Computed values

tetragonal CuAs2O4 (P4_2/mbc) by optB88-vdW, Reuss's bound, as under hydrostatic pressure → bulk modulus B_0 31 GPa
cubic BaZrO3 (Pm-3m) by rVV10 → G (polycrystalline average) 93.3 GPa, orientation-averaged Young's modulus 232 GPa, Poisson coefficient ν in the isotropic approximation 0.246, single-crystal elastic constant C11 297 GPa, single-crystal elastic constant C12 80.4 GPa, single-crystal elastic constant C13 80.4 GPa; vs expt.: shear modulus = 97.2 GPa (polycrystal, 96% dense, 298 K), Young's modulus = 240.5 GPa (polycrystal, 96% dense, 298 K), Poisson's ratio = 0.31
CdI2-type MgI2 (P-3m1) by HSEsol → a-axis length 4.129 angstrom, c 7.084 angstrom; vs expt.: a = 4.148, c = 6.894 Å (hexagonal)
orthorhombic HfPbO3 (Pbam) by r2SCAN0 → a-axis length 5.853 angstrom, b lattice parameter 11.697 angstrom, c 8.156 angstrom; vs expt.: a = 5.856, b = 11.729, c = 8.212 Å (100 K, diffraction, on the paper's own axes)
cubic MnTlCl3 by r2SCAN+rVV10 → a-axis length 4.964 angstrom; vs expt.: a = 5.02 Å (G0, cubic perovskite, 330 K)
marcasite-type RuAs2 (Pnnm), on the r2SCAN structure by PBE0 → theoretical E_g (direct) 2.21 eV
orthorhombic BaV2O8Se (Pnma) by BLYP → V/N 15.8 Å3/atom; vs expt.: volume = 14.02 Å³/atom (296 K, diffraction)
orthorhombic Fe4O5 (Cmcm) by r2SCAN+rVV10 → cohesive energy E_coh 5.32 eV per atom
pseudo-hollandite Cr5TlSe8 by optB86b-vdW → μ_spin(Cr) 2.69 μ_B
epsilon-CoSi by optB88-vdW → single-crystal elastic constant C33 340 GPa, single-crystal elastic constant C44 113 GPa, single-crystal elastic constant C66 113 GPa; vs expt.: C44 = 115.9 GPa (single crystal, 300 K)
tetragonal Ru2Ge3 by rev-vdW-DF2 → formation energy -0.32 eV per atom
tetragonal Fe2B (I4/mcm) by HSE → μ_spin(Fe) 2.92 μ_B; vs expt.: ordered moment = 1.9 μB (tetragonal CuAl2-type, for Fe)
CrB-type NbB (Cmcm) by HSE06+D3 → formation energy -0.99 eV per atom
body-centered tetragonal NbO2 (I4_1/a), cell and ions relaxed in r2SCAN+rVV10 by r²SCAN (remark: of the electrons alone, at long wavelengths) → refractive index (RI) 3.14, n_max − n_min 0.0490
monoclinic Mo3K2O10 (C2/c) by PBE+D3 → high-frequency dielectric constant 3.29
rhombohedral Co3Lu (R-3m) by LAK → formation energy -0.10 eV per atom
tetragonal Zn3P2S8 (P-4n2) by GGA-PBEsol → formation energy -0.48 eV per atom
wulfenite (PbMoO4) (I41/a) by revPBE+D3 (remark: D3 may have made this false) → static k value 27.5; vs expt.: static permittivity = 40.6 (along c, 297.5 K)
spinel Cr2CoO4 (Fd-3m) by revPBE (remark: of the electrons alone, at long wavelengths) → refractive index (RI) 3.27, n_max − n_min 0.000
rock-salt TaC (Fm-3m) by GGA-PBE → bulk modulus B_0 326 GPa; vs expt.: bulk modulus = 330 GPa
cubic Cr2Ca3Si3O12 (Ia-3d) by PBE0 → formation energy -2.97 eV per atom; vs expt.: formation enthalpy = -6034.6 kJ/mol (uvarovite, 298 K)
spinel Cr2FeS4 (Fd-3m) by HSE → theoretical E_g (direct) 2.11 eV
rock salt HfN by PET-OMat (a learned potential that was trained on PBE), at its own relaxed structure and not DFT's → formation energy -1.75 eV per atom; vs expt.: formation enthalpy = -88.2 kcal/mol (B1, 298 K)
antifluorite Na2O by BEEF-vdW → a-axis length 5.620 angstrom; vs expt.: a = 5.55 Å (fluorite, X-ray diffraction)
mullite-type Ga4Bi2O9 by HSEsol → bulk modulus B_0 107 GPa; vs expt.: bulk modulus = 102 GPa (synchrotron powder XRD in diamond anvil cell)
monoclinic W3Eu2O12 (C2/c) by HSE → formation energy -2.47 eV per atom
lawrencite (FeCl2) (R-3m) by PBE+U → μ_spin(Fe) 3.59 μ_B; vs expt.: ordered moment = 4.4 μB (hexagonal, for Fe, neutron diffraction)
α-Li3N by BEEF-vdW → formation energy -0.39 eV per atom; vs expt.: formation enthalpy = -164.6 kJ/mol (298 K)
tetragonal VErO4 (I4_1/amd) by PBE0 → bulk modulus B_0 146 GPa; vs expt.: bulk modulus = 136 GPa (from Brillouin-scattering elastic constants)
Ca3Ga3TaSi2O14 (P321) by HSEsol (remark: of the electrons alone, at long wavelengths) → refractive index (RI) 1.78, n_max − n_min 0.0603
YbB6 (Pm-3m) by revPBE → formation energy -0.41 eV per atom
orthorhombic BiPS4 (Ibca) by revPBE → formation energy -0.26 eV per atom